First-principles data

Cu2BeGeTe4 in I-42m
functional: r2SCAN+rVV10
cell volume per atom: 25.4 Å^3/atom

Zn17W18MoN36 in P-3m1
functional: r2SCAN
bulk modulus K: 288 GPa

LaTaO4 in P4/nbm, tetragonal
functional: HSE06
computed VBM–CBM gap: 5.92 eV

chalcopyrite AgAlSe2 in I-42d
functional: G0W0 with spin-orbit coupling
computed VBM–CBM gap: 2.57 eV
measured: band gap = 2.5 eV

UNiGa5 in P4/mmm, tetragonal, (001) surface
functional: r2SCAN
surface energy γ: 1.45 J/m²

Mo2RuB2 in Pnnm, orthorhombic
functional: r2SCAN
shear modulus G: 167 GPa
elastic modulus (E): 426 GPa

AgAlCr4Te8 in F-43m, cubic
functional: HSE06
computed min. direct gap: 0.51 eV

Cu2HgSnSe2S2 in C2, monoclinic, Ag(i) center
functional: the study of a defect (r2SCAN, against HSE06's band edges)
defect formation energy at mid-gap under the most favorable growth conditions: 0.89 eV
midgap interstitial formation energy E_form relative to the elemental phase: 0.89 eV

Mo2AlGe3 in P3_212, trigonal, (21-30) surface
functional: r2SCAN
surface energy γ: 1.88 J/m²

GdGa3 in P6_3/mmc, hexagonal
functional: r2SCAN
ΔHf: -0.57 eV atom⁻¹

LaPS in Pnma, orthorhombic
functional: the study of doping limits (r2SCAN, against HSE06's band edges)
EC − EF at the n-type doping limit: -1.04 eV
Fermi-level limit for hole doping, measured upward from the top of the valence band: -0.61 eV

PdPt31S32 in Immm, orthorhombic, (103) surface
functional: r2SCAN
remark: may be polar
surface energy γ: 1.09 J/m²

Tl2BiTe3 in Immm, orthorhombic
functional: r2SCAN+rVV10
theoretical density: 8.31 g/cc
energy relative to competing phases: 49 meV atom⁻¹
cohesive energy Ec: 2.73 eV atom⁻¹
DOS(EF): 0.40 per eV per atom

AgGaOS in P2_1/c, monoclinic
functional: r2SCAN
cell volume per atom: 18.3 Å^3/atom

CuZnGaSe3 in C222_1, orthorhombic
functional: r2SCAN+rVV10
bulk modulus K: 71 GPa

VTeS in C2/m, monoclinic
functional: r2SCAN+rVV10
cell volume per atom: 21.7 Å^3/atom

MgP2O6 in C2/c, monoclinic
functional: HSE06
ΔHf: -2.50 eV atom⁻¹

ScMg2Ni in Cmcm
functional: r2SCAN
cell volume per atom: 19.0 Å^3/atom

Hf3CdN in Pm-3m, cubic, (110) surface
functional: r2SCAN
work function: 3.67 eV

Sr2CaTi3O9 in P4/mmm, tetragonal, (110) surface
functional: band alignment in G0W0 (on r2SCAN's bands)
remark: about 1.5 eV less on a face of like energy; the crystal distorts in a learned potential
G₀W₀ ionisation potential (IP): 7.38 eV
EA (G0W0, most stable surface): 3.65 eV

Sr4In6O13 in Iba2
functional: HSE06
net magnetization: 0.00 μ_B/atom

La2Hf2O7 pyrochlore, P(i) center
functional: r2SCAN, against HSE06's band edges
donor ionization energy: 2.07 eV
acceptor CTL w.r.t. VBM: 3.92 eV
depth of the defect's deepest level from the nearer band edge: 2.07 eV

Ga2SiTe in I-42d, tetragonal
functional: r2SCAN's harmonic phonons, and in part a learned potential's expansion of a structure that it relaxed and DFT didn't
zero-point renormalization of the band gap (r2SCAN phonons): -39 meV
zero-point plus thermal band-gap renormalisation at 300 K (r²SCAN phonons): -105 meV
temperature derivative of the energy gap at T ≈ 300 K, with r²SCAN phonons: -0.313 meV/K

Sr2TaN3 in C2/c, monoclinic
functional: r2SCAN
computed VBM–CBM gap: 2.89 eV